We ran B3LYP on hashemite (barium chromate(VI)) and found that its calculated band gap Eg is 4.76 eV. Measurements on BaCrO4 (Pnma) find a band gap of 2.6 eV.

When double perovskite barium magnesium tungstate in Fm3̄m, No. 225 is calculated with PBE, the lattice parameter a is 8.176 angstrom. Experimentally, Ba2MgWO6 (Fm-3m) has a = 8.112 Å (diffraction).

When K₃GdF₆ in P2₁/c, No. 14 is calculated with rev-vdW-DF2, the cell volume per atom is 19.0 A^3/atom.

We ran HSE06+D3 on scheelite strontium tungsten oxide in I4₁/a, No. 88 (remark: of the electrons alone, at long wavelengths) and found that its index of refraction is 1.81 and its optical birefringence is 0.00780. Measurements on it find a refractive index of 1.8719 (at 589 nm, along c).

When η-TiNi₃ in P6₃/mmc, No. 194 is calculated with vdW-DF2, the cell volume per atom is 12.6 A^3/atom. As measured, TiNi3 (P63/mmc) has a volume of 11.67 Å³/atom (diffraction).

When filled skutterudite LaRu₄P₁₂ is calculated with HSEsol, the lattice parameter a is 7.988 angstrom. Experiment gives it a = 8.061 Å (filled skutterudite, 300 K, synchrotron diffraction).

When A15 Mo3Ga in Pm-3n is calculated with B3LYP, the cell volume per atom is 15.4 A^3/atom. In experiments on it, the volume is 15.06 Å³/atom (40 K, diffraction).

We ran LDA on gadolinium calcium oxoborate (Ca₄GdO(BO₃)₃) in Cm, No. 8 and found that its m_spin(Gd) is 6.74 μ_B.

When Nb5Ge3 in I4/mcm is calculated with r2SCAN, the E_f is -0.54 eV per atom.

We ran vdW-DF-cx on cerium tetraboride (CeB₄) in P4/mbm, No. 127 and found that its magnetic moment is 0.00 μ_B/atom.

We ran BEEF-vdW on spodumene (LiAlSi₂O₆) and found that its compression modulus is 130 GPa. When it is measured, the bulk modulus is 138.3 GPa (low-pressure clinopyroxene C2/c, single crystal, single-crystal X-ray diffraction compression).

We ran HSE06+D3 on Ba₄Ga₄SnSe₁₂ in P4̄2₁c, No. 114 and found that its calculated band gap Eg is 2.51 eV. When it is measured, the band gap is 2.16 eV (tetragonal).

When B1 cerium monosulfide is calculated with optB86b-vdW, the magnetic moment is 0.00 μ_B/atom.

We ran LAK on Tl₃TaS₄ in I4̄3m, No. 217 (on the r2SCAN+rVV10 structure) and found that its calculated direct gap Eg^dir is 3.06 eV. In experiments on it, the optical gap is 2.6 eV (optical transmittance edge).

We ran vdW-DF3-opt2 on Ba4Ru3O10 in Cmce and found that its m_spin(Ru) is 0.71 μ_B. Experiment gives it an ordered moment of 1 μB (for Ru, neutron powder diffraction).

We ran revTPSS on chromium tetraphosphide (CrP₄) in C2/c, No. 15 and found that its m_spin(Cr) is 0.00 μ_B.

When AlVTe₂O₈ in P2₁/c, No. 14 is calculated with HSEsol, the calculated band gap Eg is 4.08 eV. Experimentally, AlVTe2O8 (P21/c) has a band gap of 2.9 eV (UV-vis diffuse reflectance).

When samarium orthophosphate (SmPO₄) in P2₁/c, No. 14 is calculated with B3LYP, the total (electronic + ionic) dielectric constant is 11.5. Measurements on it find a static permittivity of 11.1 (ceramic, microwave frequency).

When Zn₂In₂S₅ in R3m, No. 160 is calculated with HSE06+D3, the lattice parameter a is 3.848 angstrom and the c-axis lattice parameter is 44.845 angstrom. Experiment gives Zn2In2S5 (R3m) a = 3.85, c = 46.27 Å (IIIa, 300 K).

When scheelite-type sodium metaperiodate is calculated with PBE+D3, the lattice parameter a is 5.343 angstrom and the c-axis lattice parameter is 11.948 angstrom. As measured, NaIO4 (I41/a) has a = 5.32, c = 11.93 Å (scheelite type).

When alpha-manganese monoarsenide in P6₃/mmc, No. 194 is calculated with PBEsol, the E_f is -0.19 eV per atom. In the lab, it shows a formation enthalpy of -0.304 eV/atom (298 K).

When calcium zinc oxysulfide (CaZnOS) in P6₃mc, No. 186 is calculated with PBEsol, the lattice parameter a is 3.727 angstrom and the c-axis lattice parameter is 11.244 angstrom. In experiments on it, a = 3.755 Å (hexagonal).

We ran MS2 on titanium(III) oxide chloride (TiOCl) in Pmmn, No. 59 and found that its m_spin(Ti) is 0.66 μ_B.

When rocksalt lanthanum mononitride in Fm3̄m, No. 225 is calculated with r²SCAN0, the calculated band gap Eg is 1.63 eV.

We ran LC-ωPBE on RuIn₃ in P4₂/mnm, No. 136 (on the r2SCAN structure) and found that its calculated direct gap Eg^dir is 4.84 eV.

We ran r²SCANh on KIn(TeO₃)₂ in Pnma, No. 62 and found that its calculated direct gap Eg^dir is 4.07 eV.

When 3C-carborundum in F4̄3m, No. 216 is calculated with r²SCAN-L, the cell volume per atom is 10.3 A^3/atom. As measured, it has a volume of 10.35 Å³/atom (diffraction).

We ran vdW-DF2 on CsCl-type MgAg and found that its compression modulus is 54 GPa. As measured, it has a bulk modulus of 66.2 GPa (beta', single crystal, 250 K, from single-crystal elastic constants).

When cubic perovskite rubidium cobalt trifluoride is calculated with r²SCAN+D4, the E_f is -2.61 eV per atom.

We ran AM05 on CeRhIn5 in P4/mmm and found that its magnetic moment is 0.10 μ_B/atom.

We ran SCAN on half-Heusler lithium zinc nitride and found that its calculated direct gap Eg^dir is 1.02 eV. When it is measured, the band gap is 1.98 eV (photoacoustic spectroscopy).

When antifluorite lithia is calculated with vdW-DF3-opt2, the compression modulus is 84 GPa. When it is measured, the bulk modulus is 82 GPa (300 K, from elastic constants by inelastic neutron scattering).